BaZnBiH [P3m1] was studied in DFT (PBEsol), where its bulk modulus B_0 equals 42 GPa. Within rev-vdW-DF2, BrIrTe [P3m1] is found to have an electron effective mass of 0.86 m0. Within HSE12s, C2CuGeMo4 [P-6m2] (lattice fixed to that of Mo4AuGeC2) is found to have a near-Fermi-level density of states (DOS, window half-width ≈ 0.2 eV) of 0.404 states/eV per atom. Within rVV10, C2HBr5 [Pnma] (at 1.5 GPa) is found to have an electron effective mass of 1.19 m0. Within DFT (r2SCAN), AsO4V [I41/a] is found to have a V/N of 11 Å³/atom. Within rSCAN, Ge5C7 [Cm] (-2.4% biaxial strain in the (001) plane) is found to have a near-Fermi-level density of states (DOS, window half-width ≈ 0.4 eV) of 0.182 states/eV per atom. BaIn4O8Sr [P-31m] was studied in DFT (PBEsol), where its theoretical band gap equals 1.1 eV. Within r2SCAN+rVV10, F2Ir2SeTe [P3m1] (P3m1 ordering, 25% unlike pairs) is found to have a near-Fermi-level density of states (DOS, window half-width ≈ 0.4 eV) of 0.618 states/eV per atom and an energy relative to the P3m1 ordering with 50% unlike pairs of 425.9 meV atom⁻¹. Al6CaSc [P4/mmm] was studied in OFR2, where its near-Fermi-level density of states (DOS, window half-width ≈ 0.2 eV) equals 0.344 states/eV per atom. AsCsIn [C2/m] was studied in MACE-MPA-0 (machine-learned potential), where its G_H equals 5.79 GPa, its VRH Young's modulus equals 15.50 GPa, its VRH Poisson's ratio equals 0.338, its longitudinal sound speed in the polycrystalline material equals 2.207 km/s, its transverse elastic wave velocity in the polycrystal equals 1.091 km/s and its θ_D^el equals 109.7 K. D019 Co3W [P63/mmc] (+1.2% (0001) biaxial strain) was studied in DFT (PBEsol), where its lattice constant a equals 5.107 Å, its c equals 4.016 Å, its ρ equals 13.21 g/cc, its average nearest-neighbor distance equals 2.478 Å, its shortest center-to-vertex distance in the Co coordination polyhedron equals 2.466 Å and its maximum first-shell bond length around cobalt equals 2.628 Å. Measurements on unstrained Co3W (P63/mmc) find a = 5.12, c = 4.116 Å (quoted from experiment). Ag2Cl6KRb [P-1] (at 8 GPa) was studied in DFT (PBEsol) (remark: doubtful: two programs disagree under PBEsol), where its 589 nm reflectivity equals 11.97 %. As3Ba2Co2PRh2 [C2] (at 4.5 GPa) was studied in MACE-MPA-0 (machine-learned potential), where its V/N equals 20 Å³/atom. Within DFT (LDA), LiNi5 [R32] (remark: doubtful: it includes the strain energy of another functional's geometry) is found to have a formation energy from the elements of 0.0 eV/atom. Within DFT (r2SCAN), Mn3O6W [R-3] (uniaxial strain ε = -0.5% along [11-20]) (remark: not the ground state) is found to have a maximum atom-resolved spin moment of 4.492 μ_B, an E_strain of 0.138 meV atom⁻¹ and a σ_uniaxial (tensile > 0) of -0.677 GPa. In the lab, unstrained Mn3O6W (Ni3TeO6-type, R3) shows an ordered moment of 4.2 μB (for Mn, 5 K, neutron powder diffraction). Within DFT (PBEsol), BiK2S4Y [P2/m] is found to have a formation energy from the elements of -1.4 eV/atom.